DFT results

compound  space group  case  theory  remark  result  lab value
Sn2LaKO6  No. 123  (001) plane strained biaxially by +1.6%  GGA-PBEsol  -  atomic volume 13.7 Å3/atom  -
V2AgLiCs4O8  No. 8  -  GGA-PBEsol  -  minimum first-shell coordination distance d_min of Li 1.933 Å; first-shell Li bond distance (max.) 2.058 Å  -
Al2InN3  No. 156  -2% axial strain in the [1-100] direction  GGA-PBEsol  -  average lateral strain 0.545 %  -
L12 LuAl3  Pm-3m  -  PET-OMAD-S (machine-learned potential)  -  atomic volume 18.0 Å3/atom  -
ZnMg2O3  No. 164  (11-20) plane strained biaxially by -0.5%  SCAN  -  me* 0.33 m_0  -
AlZnScO4  No. 160  (0001) plane strained biaxially by +2%  HSE  -  computed band gap 5.05 eV  -
Pd3Li  No. 221  lattice fixed to that of LiAu3  GGA-PBE  -  density of states within about 0.2 eV of the Fermi energy 1.186 states/eV per atom; avg. Fermi velocity vF 2.702 10⁵ m/s  -
cubic perovskite RuBaO3  -  at p = 4 GPa  GGA-PBE  doubtful  atomic volume 13.2 Å3/atom  RuBaO3 (R-3m) at ambient pressure: volume = 13.78 Å³/atom (diffraction)
ZrHfO3S  No. 25  -  vdW-DF-C09  doubtful  me* 0.58 m_0  -
AuPd  No. 139  -  r²SCAN  -  E_form -0.08 eV per atom  -
TiSiO4  No. 46  -  rigid-ion Morse (force field)  without LO-TO splitting  highest-frequency Γ mode without LO–TO splitting 1017 1/cm  -
ordered Ta0.25Nb0.75Se2  No. 12  at p = 5 GPa  BLYP  -  atomic volume 22.4 Å3/atom  -
CoMo2  No. 225  at p = 6 GPa  EAM (force field)  -  atomic volume 16.5 Å3/atom  -
AlMo4C3  No. 194  -  rSCAN  -  computed band gap 0.00 eV  -
HgMgCa2N2I2  No. 35  -  GGA-PBEsol  doubtful  hole effective mass mh* harmonically averaged over directions 1.602 m_0  -
Mn2SrLiF8  No. 97  -  PBE+U  -  E_form -3.17 eV per atom  -